Hg16Cd15TcO16Se16 [P1]
functional: r²SCAN
V/N: 21.4 Å³/atom

Zr2NiP [P2_1/m], (1 0 0) surface, treated as non-magnetic
functional: r²SCAN
WF: 4.05 eV

SrMg2N2 [P-3m1]
functional: HSE06
calculated smallest direct band-gap energy Eg,dir: 2.93 eV
calculated band gap including spin-orbit coupling: 2.92 eV

La2Te5 [Cmcm]
functional: r2SCAN+rVV10
theoretical density: 6.77 g/cc
energy relative to competing phases: 0 meV atom⁻¹
cohesive energy Ec: 4.42 eV per atom
density of states at the Fermi energy: 0.18 per eV per atom

Rh5B2 [C2/c]
functional: r²SCAN
theoretical density: 10.91 g/cc
energy relative to competing phases: 36 meV atom⁻¹
cohesive energy Ec: 5.89 eV per atom
density of states at the Fermi energy: 0.98 per eV per atom

HfTe2 (hafnium ditelluride) [P-3m1]
functional: optB86b-vdW
V/N: 29.8 Å³/atom

TaW4N6 [P6_3/mcm]
functional: r²SCAN
E_form: -0.61 eV per atom

NbTeSe [R3m]
functional: optB86b-vdW
interlayer sliding barrier: 2.41 meV/Å²
interlayer slip barrier (harder-to-shear interface if there are two): 2.41 meV/Å²

pyrochlore neodymium zirconate
functional: r2SCAN+rVV10
E_form: -3.82 eV per atom
experimental value: formation enthalpy -967.24 kcal/mol (298 K)

CrAsO4 (chromium arsenate) [Pnma]
functional: r2SCAN+U
E_form: -1.82 eV per atom
experimental value: CrAsO4 (phase not stated): formation enthalpy -1062.1 kJ/mol, or -1.8347 eV/atom (298.15 K)

LiHf2N3 [Immm], (0 1 1) surface
functional: r²SCAN
surface energy γ: 1.40 J m-2

Rb3FeO3 [C2/m], (11-1) surface
functional: r2SCAN+U
remark: with the H2O split
energy of adsorption of H2O at a metal or metalloid ion site: -1.84 eV
H2O adsorption energy minus NH3 adsorption energy on a metal/metalloid cation: -1.16 eV

beta-uranium disilicide [P6/mmm]
functional: PBEsol
E_form: -0.32 eV per atom
experimental value: USi2 (phase not stated): formation enthalpy -31 kcal/mol, or -0.448 eV/atom (298 K)

SrAl4O7 (strontium dialuminate) [C2/c], (1 1 1) surface
functional: band alignment in G0W0 (on r2SCAN's bands)
remark: about 1.5 eV more on a face of like energy
G0W0 ionization potential: 8.05 eV
depth of the G0W0 conduction band minimum below the vacuum level at the most stable surface: 1.05 eV

Ba8Sr2Au3IrO16 [Pmm2]
functional: r²SCAN
V/N: 17.1 Å³/atom

LaNbN2 [Pnma]
functional: r²SCAN
theoretical density: 7.64 g/cc
energy relative to competing phases: 9 meV atom⁻¹
cohesive energy Ec: 6.43 eV per atom
density of states at the Fermi energy: 0.30 per eV per atom

Mg13Pt2 [P-1], compare: mixture
functional: PBEsol against the same mixture relaxed again
PBEsol decomposition energy ΔE_decomp (compound minus competing-phase mixture): 38 meV atom⁻¹

thortveitite-type scandium disilicate
functional: r2SCAN+rVV10
compression modulus: 175 GPa

Na4Ni5O10 [P-1]
functional: r2SCAN+U
modulus of rigidity (G): 70 GPa
elastic modulus: 176 GPa

Zr3InN [Cmcm], interstitial C
functional: r²SCAN
binding energy (BE) of one additional C atom: -0.38 eV
lattice volume expansion due to a single carbon interstitial: 6.3 Å3
M_tot(host cell + one C atom) − M_tot(host cell): 0.00 Bohr magnetons

6H-perovskite Ba3MgIr2O9
functional: r²SCAN
E_form: -2.15 eV per atom

LaSm3 [P63/mmc], (30-31) surface
functional: r²SCAN
surface energy γ: 0.87 J m-2

VXe15N16H16O48F32 [Cm]
functional: r²SCAN
theoretical density: 3.07 g/cc
energy relative to competing phases: 158 meV atom⁻¹
cohesive energy Ec: 2.80 eV per atom

Nb (niobium) [Pm-3m], treated as non-magnetic
functional: r²SCAN
V/N: 18.2 Å³/atom
experimental value: Nb (Im-3m): volume 17.98 Å³/atom (diffraction)

BaMn2Si2 [I4/mmm]
functional: r²SCAN
maximum on-site magnetic moment: 3.83 Bohr magnetons
Js: 0.00 T
magnitude of the spin polarisation of the Fermi-level density of states: 0.00 %
magnetic energy difference ΔE = E_other − EFM (lowest-energy other order): -155 meV per magnetic atom

Zr2Ni3Si [P63/mmc]
functional: PBEsol
E_form: -0.69 eV per atom

Al3BC3 [P63/mmc], (0001) surface
functional: r2SCAN+rVV10
remark: may be polar
surface energy γ: 2.30 J m-2

Bi5CuS8 [C2], (1 0 1) surface
functional: r2SCAN+rVV10
surface energy γ: 0.48 J m-2

YGa15Al16As32 [I-42m]
functional: r2SCANh
calculated band gap: 1.95 eV

Mg2Ti5C3 [R-3m]
functional: r²SCAN
elongation of the Wulff polyhedron: 1
flatness of the equilibrium crystal shape: 1.28
percentage area of the main crystallographic form in the equilibrium habit: 29.1 %
weighted surface energy of the Wulff shape: 1.79 J m-2
formation energy of a 5-nanometer particle: -0.432 eV per atom
equilibrium morphology sphericity: 0.91

As4Se4 (tetraarsenic tetraselenide) [P2_1/c]
functional: r2SCAN+D4
modulus of rigidity (G): 8 GPa
elastic modulus: 19 GPa
experimental value: As4Se4 (amorphous): Young's modulus 12.96 GPa

MgNb2O6 (magnesium niobate) [Pbcn], ion: O, by: vacancy, directions: 3
functional: a learned potential (on structures that it relaxed and DFT didn't)
activation energy for oxygen migration in all three dimensions by the vacancy mechanism, from a machine-learned interatomic potential: 1.84 eV